Calculated properties

With PBEsol+SOC, we obtain for TiAg<sub>5</sub> (#123) (cell parameters taken from HfAg<sub>5</sub>) an electronic density of states near the Fermi level (within about 0.2 eV) of 0.619 states/eV per atom, a largest atomic spin magnetic moment of 0.739 Bohr magnetons and a maximum absolute site-resolved orbital moment m<sub>orb</sub> of 0.014 Bohr magnetons.

Calculations on Rb<sub>4</sub>IBr<sub>3</sub>F<sub>4</sub> (#38) with HSE06 yield a computed band gap E<sub>g</sub> of 3.3 eV.

With PET-OMat-S (machine-learned potential), we obtain for Sc<sub>3</sub>Pt<sub>2</sub>Sn<sub>3</sub> (#189) (remark: without LO-TO splitting) a highest optical phonon frequency at Γ of 229 cm-1.

With PBEsol, we obtain for CaB<sub>2</sub>GeO<sub>6</sub> (#148) a c<sub>33</sub> of 157.4 GPa, a c<sub>44</sub> of 51.62 GPa, a Poisson's ratio (Voigt–Reuss–Hill average) of 0.279, a longitudinal wave velocity of the polycrystalline aggregate of 7.772 km s⁻¹, a S-wave velocity of the polycrystalline material of 4.303 km s⁻¹ and a Debye temperature from elastic constants of 662.5 K.

Calculations on Ba2CrNbSO5 (I4mm) with HSE06 (remark: not the ground state) yield a computed band gap E<sub>g</sub> of 2.4 eV.

With rVV10, we obtain for CuI (#12) (remark: without LO-TO splitting) a highest optical phonon frequency at Γ of 228 cm-1. When CuI (zinc blende (gamma), F-43m) is measured, the highest zone-centre phonon is 133.3 cm⁻¹ (single crystal, 10 K, first-order Raman scattering).

With r2SCAN, we obtain for CaPbCdO<sub>2</sub>Cl<sub>2</sub> (#8) (remark: without LO-TO splitting) a highest optical phonon frequency at Γ of 518 cm-1.

With HSE06, we obtain for RuGe (#191) (cell parameters taken from FeGe) a net spin moment of 0.5 μB per atom.

Calculations on Y<sub>2</sub>S<sub>3</sub> (#15) with r2SCAN yield a cell volume per atom of 26 Å³ per atom. Experimentally, Y2S3 (P21/m) has a volume of 23.57 Å³/atom (293 K, diffraction).

Calculations on SrYGa (I4/mmm) with LDA yield an electronic density of states near the Fermi level (within about 0.2 eV) of 0.431 states/eV per atom.

Calculations on Hf<sub>3</sub>Zr<sub>3</sub>AuSn (#146) with r2SCAN yield a cell volume per atom of 21 Å³ per atom.

With r2SCAN+SOC, we obtain for CuGaW<sub>2</sub>O<sub>6</sub> (#146) ((0001) in-plane biaxial strain of +1.6%) a cell volume per atom of 11 Å³ per atom.

With optB86b-vdW, we obtain for Ag<sub>3</sub>AuSe<sub>2</sub> (#155) (uniaxial [11-20] strain of -2%) an electronic density of states near the Fermi level (within about 0.2 eV) of 0.069 states/eV per atom.

With HSE06, we obtain for YAgSe<sub>2</sub> (#12) (+1% (010) biaxial strain, out-of-plane dimension fixed) a computed band gap E<sub>g</sub> of 2.7 eV.

With GFN1-xTB (tight binding), we obtain for Nb<sub>3</sub>MoS<sub>8</sub> (#160) (+3% (0001) biaxial strain, out-of-plane dimension fixed) (remark: doubtful: it relaxed to a cell whose proportions differ from the given one's by over 8%) a computed band gap E<sub>g</sub> of 0.0 eV.

Calculations on Ta3Al2Si4 (C2) with PET-MAD-S 1.6 (machine-learned potential) yield a cell volume per atom of 15 Å³ per atom.

Calculations on CoAlGe (#129) (+2% (110) biaxial strain, out-of-plane dimension fixed) with r2SCAN+rVV10 yield an electronic density of states near the Fermi level (within about 0.2 eV) of 0.339 states/eV per atom, a spin polarization near E<sub>F</sub> of 16.49 %, a largest atomic spin magnetic moment of 0.692 Bohr magnetons, an energy difference ΔE with respect to the unstrained lattice of 11.62 meV atom⁻¹ and a mean in-plane normal stress in the tension-positive convention of 6.316 GPa.

Calculations on KBr<sub>2</sub> (#12) with WC yield a computed lowest direct band-gap energy E<sub>dir</sub> of 2.208 eV.

Calculations on Cs<sub>2</sub>SrCdCl<sub>6</sub> (#225) ((110) in-plane biaxial strain of -0.8%) with r2SCAN+D4 yield a computed band gap E<sub>g</sub> of 5.0 eV.

With PBEsol, we obtain for YInTe<sub>2</sub> (#166) a ΔH<sub>f</sub> of -1.0 eV/atom.

Calculations on Mg<sub>6</sub>NiPtPd<sub>4</sub> (#139) (uniaxial [001] strain of +0.8%) with HSE06 yield a cell volume per atom of 15 Å³ per atom.

With r2SCAN, we obtain for Ti<sub>2</sub>Nb<sub>2</sub>CN<sub>3</sub> (#44) a ΔH<sub>f</sub> of -1.4 eV/atom.

With revTPSS, we obtain for AlSnSeS (#46) a computed band gap E<sub>g</sub> of 0.0 eV.

With r2SCAN, we obtain for SrMgS<sub>2</sub>O<sub>8</sub> (#148) (remark: doubtful) a hole conductivity effective mass (directional harmonic mean) of 3.201 m₀.